Calculated properties

Calculations on SbB7N8 (Amm2) with rev-vdW-DF2 yield a volume of 10 Å³ per atom.

Calculations on MnCo2NiAl4 (Cmmm) with DFT-PBEsol yield a volume of 12 Å³ per atom.

With DFT-PBE, we obtain for LiAu3 (I4/mmm) ((001) biaxial strain, ε = +2.25%) a volume of 17 Å³ per atom. As measured, unstrained LiAu3 (Pm-3m) has a volume of 15.68 Å³/atom (diffraction).

With PET-OMat-S+D3(BJ) (machine-learned potential), we obtain for Cd2SeTe (R3m) (+2.4% biaxial strain in the (0001) plane) a volume of 33 Å³ per atom.

With DFT (LDA), we obtain for Zn3SSe2 (P4/nmm) a volume of 19 Å³ per atom.

With MACE-MPA-0 (machine-learned potential), we obtain for Mg4ZnS5 (C2/m) a volume of 18 Å³ per atom.

With DFT (r2SCAN), we obtain for SiGe5N8 (Pm) (+1.5% biaxial strain in the (001) plane) a volume of 12 Å³ per atom.

Calculations on CdHgZn2S4 (P3m1) with Stillinger-Weber (force field) yield a volume of 22 Å³ per atom.

Calculations on cubic Rb3Bi (ε_[110] = +0.8%, uniaxial) with RPBE yield a volume of 51 Å³ per atom.

Calculations on L12 Au3Ni (P = 8 GPa) with DFT-PBE yield a volume of 15 Å³ per atom.

With DFT (LDA), we obtain for alpha-alane (AlH3) a volume of 8 Å³ per atom. Experiment gives AlH3 (Pnnm) a volume of 9.52 Å³/atom (293 K, diffraction).

Calculations on trigonal Se (P3_121) ((0001) biaxial strain, ε = +3%) with MACE-MPA-0+D3(BJ) (machine-learned potential) yield a volume of 30 Å³ per atom. In experiments on unstrained Se (P3121), the volume is 26.10 Å³/atom (diffraction).

With DFT-PBE, we obtain for rocksalt SnP a volume of 22 Å³ per atom.

With Stillinger-Weber (force field), we obtain for Cd7HgS8 (Cm) ((010) biaxial strain, ε = -2%) a volume of 24 Å³ per atom.

With MACE-MPA-0 (machine-learned potential), we obtain for MgHg4S5 (R3m) a volume of 26 Å³ per atom.

With rev-vdW-DF2, we obtain for RhAl3 (Pm-3m) (ε_[111] = +1%, uniaxial) a volume of 15 Å³ per atom.